DFT results

Within BLYP, Reuss's bound, as under hydrostatic pressure, PbFeO(BO3) (Pnma) is found to have a B0 of 25 GPa. Experiment gives GdFeO3 (Pnma) a = 5.598, b = 7.671, c = 5.352 Å (295 K, powder XRD, on the paper's own axes). GdFeO3 (Pnma) was studied in BLYP, where its lattice parameter a equals 5.742 Å, its lattice parameter b equals 7.782 Å and its lattice parameter c equals 5.413 Å. In the lab, LaVO4 (P21/c) shows b = 7.276, c = 6.717 Å (monoclinic monazite, 300 K, P21/n setting, powder XRD, on the paper's own axes). Within PBE+U, monoclinic LaVO4 is found to have a lattice parameter a of 6.770 Å, a lattice parameter b of 7.342 Å, a lattice parameter c of 8.455 Å and a β of 125.52 °. Within GGA-PBE, ScCu2 (I4/mmm) is found to have a formation enthalpy of -0.27 eV per atom. In the lab, Co2TiAl (Fm-3m) shows a saturation moment per atom of 0.175 μB (L2_1). Heusler Co2TiAl was studied in revTPSS, where its net magnetic moment μ equals 0.25 Bohr magnetons per atom. In the lab, Nb3Pb (Pm-3n) shows a volume of 18.30 Å³/atom (diffraction). Within GGA-PBE, A15 Nb3Pb (Pm-3n) is found to have a volume per atom of 19.4 Å³/atom. In the lab, Pt2Ge (P-62m) shows a = 6.68, c = 3.53 Å (Fe2P type). Fe2P-type Pt2Ge (P-62m) was studied in r²SCAN, where its lattice parameter a equals 6.734 Å and its lattice parameter c equals 3.563 Å. Within MS2, V4O7 (P-1) is found to have a net magnetic moment μ of 0.55 Bohr magnetons per atom. In the lab, Ho (P63/mmc) shows a C33 of 80.15 GPa (α, hcp, single crystal, 300 K, adiabatic) and a C44 of 26.1 GPa (hcp, 300 K). Within BLYP, hcp Ho is found to have an elastic stiffness coefficient c33 of 80.4 GPa, an elastic stiffness coefficient c44 of 24.9 GPa and an elastic stiffness coefficient c66 of 25.0 GPa. Experimentally, Pd3Sn (Pm-3m) has a = 3.974 Å (polycrystal, powder XRD). L12 Pd3Sn (Pm-3m) was studied in B3LYP, where its lattice parameter a equals 4.077 Å. Experiment gives ZrRh3 (Pm-3m) a Debye temperature of 436 K (calorimetric). L12 ZrRh3 (Pm-3m) was studied in SCAN, where its longitudinal sound speed equals 6.09 km/s, its shear-wave speed equals 3.41 km/s and its Debye temperature θD equals 455 K. Experiment gives Bi2O3 (β, tetragonal, P-421c) a band gap of 2.58 eV. Within CAM-B3LYP, α-Bi2O3 (P2_1/c) (on the r2SCAN structure) is found to have a computed minimum direct energy gap of 6.40 eV. As measured, Ga2S3 (Cc) has a = 11.121, b = 6.409, c = 7.012 Å (powder, synchrotron X-ray diffraction, on the paper's own axes). Within MS2, alpha′-Ga2S3 (Cc) is found to have a lattice parameter a of 11.287 Å, a lattice parameter b of 6.470 Å, a lattice parameter c of 7.053 Å and a β of 121.04 °. Experimentally, Mg2Si (Fm-3m) has a = 6.39 Å (β, cubic, precipitate phase in Al-Mg-Si alloys). Within LDA, antifluorite Mg2Si is found to have a lattice parameter a of 6.260 Å. In experiments on CaMgSi2O6 (C2/c), the shear modulus is 67 GPa (pyroxene, 300 K), the Young's modulus is 160.3 GPa (diopside) and the Poisson's ratio is 0.25 (diopside, isotropic Voigt-Reuss-Hill average from single-crystal elastic constants). Within GGA-PBE, diopside (CaMgSi2O6) (C2/c) is found to have an orientation-averaged shear modulus G of 62.7 GPa, a polycrystalline elastic modulus E of 155 GPa, a Poisson coefficient ν in the isotropic approximation of 0.236, an elastic stiffness coefficient c11 of 183 GPa, an elastic stiffness coefficient c12 of 62.0 GPa and an elastic stiffness coefficient c13 of 50.1 GPa. Within r2SCAN0, phenacite-type Li2MoO4 is found to have a Debye temperature θD of 355 K. Within GGA-PBEsol, SrMgF4 (P2_1) is found to have a lattice parameter a of 7.505 Å, a lattice parameter b of 16.852 Å, a lattice parameter c of 7.774 Å and a β of 104.90 °. orthorhombic Fe7C3 (Pnma) was studied in HSEsol, where its formation enthalpy equals 0.29 eV per atom. RTP (RbTiO(PO4)) was studied in r²SCAN, where its formation enthalpy equals -2.85 eV per atom. Within PBE0, orthorhombic YFeO3 (Pnma) (remark: without LO-TO splitting) is found to have a highest-frequency Γ mode without LO–TO splitting of 668 cm⁻¹. Experimentally, Ni3B (Pnma) has a volume of 9.48 Å³/atom (293 K, diffraction). Ni3B (Pnma) was studied in revPBE+D3, where its volume per atom equals 9.0 Å³/atom. Within AM05, L12 Mn3Ir (Pm-3m) is found to have a net magnetic moment μ of 0.26 Bohr magnetons per atom. In experiments on MgTe (P63mc), a = 4.52, c = 7.33 Å (wurtzite). Within PBE+D3, wurtzite MgTe is found to have a lattice parameter a of 4.542 Å and a lattice parameter c of 7.385 Å. Rb2Zn3(SeO3)4 (P21/c) was studied in r2SCAN+D4, where its computed electronic band gap equals 4.59 eV.